[DFT (PBEsol)] TiMn2CoO6 (R3, #146) (remark: without LO-TO splitting): ω_max(Γ) = 608 cm^-1
[rev-vdW-DF2] H3Te2 (P1, #1): directionally averaged hole effective mass (harmonic mean) = 0.390 m_e, Voigt–Reuss–Hill shear modulus = 5.43 GPa, Young's modulus E in the Hill approximation = 13.56 GPa, Voigt-Reuss-Hill Poisson ratio ν_VRH = 0.249
[HISS] AgRh6Co (P4/mmm, #123) (remark: not the ground state): theoretical band-gap energy = 0.00 eV
[PET-OMat-S (machine-learned potential)] Ni7Cu5 (P3m1, #156) (remark: without LO-TO splitting): ω_max(Γ) = 286 cm^-1
[DFT (r2SCAN)] Zn6CTeCl6 (P4/mmm): N(E) within ~0.4 eV of EF = 0.169 states/eV per atom
[r2SCAN+SOC] CoRhMo2 (P4/mmm, #123): N(E) within ~0.2 eV of EF = 0.526 states/eV per atom
[DFT (r2SCAN)] ordered Nb2.5Ta0.5W2 (P4/mmm, #123): volume = 17.1 A^3/atom
[DFT (PBEsol)] AuFeSb4 (P2/m, #10): volume = 22.4 A^3/atom
[HISS] Ca2PtNi3 (R-3m): volume = 16.0 A^3/atom
[hybrid DFT (HSE06)] IrNiCuAl (Pmmm): theoretical band-gap energy = 0.00 eV
[hybrid DFT (HSE06)] B6P5As (Cm, #8), +3.38% shear deformation between [001] and [010]: theoretical band-gap energy = 1.57 eV
[DFT (r2SCAN)] Cr2WV2 (R-3m, #166): volume = 13.0 A^3/atom
[PET-OMat-S (machine-learned potential)] SnFe5 (P-3m1, #164): volume = 13.0 A^3/atom
[sX-LDA] CoCuLuBaO5 (P4mm, #99) (remark: doubtful: the run may have ended in a false, metastable or unconverged electronic or spin state): magnetization M = 0.45 μB per atom
[r2SCAN+rVV10] Al5GaCo6 (Cmmm, #65): N(E) within ~0.4 eV of EF = 0.473 states/eV per atom
[SevenNet-l3i5 (machine-learned potential)] CdZn3PbO6 (R3m): volume = 13.7 A^3/atom
[r2SCAN0] ZnCd3S3Te (P3m1, #156), under 4 GPa pressure: theoretical minimum direct band gap = 1.622 eV
[DFT-LDA] ordered Mg0.125Hg0.875O (Cm, #8) (remark: doubtful: it includes the strain energy of another functional's geometry): enthalpy of formation = -0.64 eV per atom
[TASK] MgHg2Zn2Se5 (I-4m2): theoretical band-gap energy = 1.54 eV
[r2SCAN+rVV10] PtTiS2Se2 (P-3m1, #164): theoretical band-gap energy = 0.00 eV
[r2SCAN+rVV10] C7H7NO3S (P-1, #2): volume = 9.6 A^3/atom [observed: volume = 10.10 Å³/atom (120 K, diffraction)]
[PET-MAD-S 1.6 (machine-learned potential)] AlAgRu3W3 (Pmm2, #25) (remark: without LO-TO splitting): ω_max(Γ) = 360 cm^-1
[PBEsol+DMFT] CoNi2 (C2/m), -1% uniaxial strain along [010]: maximum PM-phase persistent d-shell moment = 1.058 μB, highest instantaneous on-site magnetic moment of the d electrons = 1.684 μB, mass enhancement factor = 2.437
[DFT-LDA] Ag3TeSe4 (Cmmm, #65), +1% [001] uniaxial strain (remark: doubtful): N(E) within ~0.4 eV of EF = 0.462 states/eV per atom
[DFT (PBEsol)] tetragonal scheelite BiVO4 (I41/a): volume = 12.6 A^3/atom [observed: BiVO4 (Pbcn): volume = 13.44 Å³/atom (diffraction)]
[hybrid DFT (HSE06)] ordered ZnS0.25Se0.75 (Pm, #6): E − E(Pmn21 ordering) = 3.058 meV atom⁻¹
[DFT (PBEsol)] Zr3CO (R-3, #148), in the unit cell of Zr3NO: N(E) within ~0.2 eV of EF = 0.425 states/eV per atom
[DFT (r2SCAN)] melilite-type ZnCa2Ge2O7: volume = 13.7 A^3/atom [observed: volume = 13.66 Å³/atom (diffraction)]
[hybrid DFT (HSE06)] In4HgP4Te (R3m, #160): theoretical band-gap energy = 0.34 eV
[SevenNet-0 (machine-learned potential)] Ni7IrGe4 (P-3m1, #164): enthalpy of formation = -0.29 eV per atom
[SG4] As2Sb2Se3Te3 (Pm): N(E) within ~0.2 eV of EF = 0.159 states/eV per atom
[DFT (PBEsol)] Co5Ag3 (Pmm2, #25): N(E) within ~0.2 eV of EF = 0.985 states/eV per atom, spin polarization P close to the Fermi level = -66.36 %, maximum local spin moment = 1.728 μB